Calculated properties

r2SCAN0 run on CrF3 (R-3c) finished: atomic volume = 12 Å³/atom
DFT-PBEsol run on antiperovskite Fe4N finished: atomic volume = 10 Å³/atom; vs measured: Fe4N (P-43m): volume = 10.89 Å³/atom (diffraction)
revTPSS run on MnBr2 (manganese bromide) (P-3m1) (remark: it relaxed far from the starting structure) finished: atomic volume = 34 Å³/atom
HSEsol run on γ-Ni31Si12 finished: atomic volume = 10 Å³/atom; vs measured: volume = 11.01 Å³/atom (diffraction)